r2SCAN+rVV10 predicts that monoclinic CdZnGe₂As₂P₂ (space group C2, no. 5) has a volume of 22.2 Å³ per atom.
r2SCAN+U predicts that monoclinic YCuMnO₄ (space group P2/m, no. 10) has a volume of 12.3 Å³ per atom.
r2SCAN meta-GGA gives Ba3Ru2P4 (space group P-1) a volume of 26.3 Å³ per atom.
r2SCAN meta-GGA predicts that NiAlS2 (space group I212121) has a volume of 17.8 Å³ per atom.
r2SCAN meta-GGA gives rhombohedral Al₃WO₆ (space group R32, no. 155) a volume of 9.2 Å³ per atom.
r2SCAN+rVV10 gives PtSc2S4 (space group P-1) a volume of 20.2 Å³ per atom.
r2SCAN+rVV10 predicts that tetragonal Ni₃GaP₃ (space group I4/mmm, no. 139) has a volume of 14.0 Å³ per atom.
r2SCAN meta-GGA gives monoclinic InGeO (space group C2/m, no. 12) a volume of 19.9 Å³ per atom.
r2SCAN meta-GGA predicts that monoclinic Cs₂LiCu₂Fe₂TaSe₈ (space group P2, no. 3) has a volume of 30.9 Å³ per atom.
r2SCAN+rVV10 gives cubic tellurium (space group Pm-3m, no. 221) a volume of 31.9 Å³ per atom. Measurements on Te (P3221) find a volume of 33.77 Å³/atom (diffraction).
r2SCAN+U gives rhombohedral Ac₄Mn₃PdO₁₂ (space group R-3, no. 148) a volume of 12.8 Å³ per atom.
r2SCAN+rVV10 predicts that monoclinic PdTe₄ (space group P2₁/c, no. 14) has a volume of 28.2 Å³ per atom.
r2SCAN+rVV10 predicts that ScCr3As3 (space group P63/mmc) has a volume of 17.5 Å³ per atom.
r2SCAN+rVV10 gives orthorhombic La₂TiAu₄O₂ (space group Pnma, no. 62) a volume of 19.4 Å³ per atom.
r2SCAN meta-GGA gives W3Ge2 (space group P63/mmc) a volume of 15.7 Å³ per atom.
r2SCAN+U predicts that tetragonal potassium trichlorocuprate(II) (space group P4₂/mbc, no. 135) has a volume of 23.7 Å³ per atom. When KCuCl3 (P21/c) is measured, the volume is 24.06 Å³/atom (diffraction).
r2SCAN+rVV10 predicts that GeRu2O7 (space group P-1) has a volume of 10.2 Å³ per atom.
r2SCAN meta-GGA gives triclinic BaSnSb₂S₆ (space group P-1, no. 2) a volume of 27.9 Å³ per atom.
r2SCAN meta-GGA gives tetragonal magnesia (space group P4₂/mnm, no. 136) a volume of 12.3 Å³ per atom. Experimentally, MgO (Fm-3m) has a volume of 9.28 Å³/atom (77 K, diffraction).
r2SCAN+U+rVV10 predicts that triclinic Cu₃Si₄O₁₀(OH)₂ (space group P-1, no. 2) has a volume of 10.7 Å³ per atom.
r2SCAN+rVV10 gives Ag4Se (space group Pmn21) a volume of 18.3 Å³ per atom.
r2SCAN meta-GGA predicts that rhombohedral barium monoferrite (space group R-3m, no. 166) has a volume of 24.1 Å³ per atom. Experiment gives BaFe2O4 (Cmc21) a volume of 15.47 Å³/atom (diffraction).
r2SCAN+rVV10 predicts that triclinic Sc₇Zr₂S₁₁ (space group P-1, no. 2) has a volume of 19.0 Å³ per atom.
r2SCAN meta-GGA gives monoclinic MnPd (space group P2₁/c, no. 14) a volume of 14.9 Å³ per atom. When MnPd (P4/mmm) is measured, the volume is 14.84 Å³/atom (diffraction).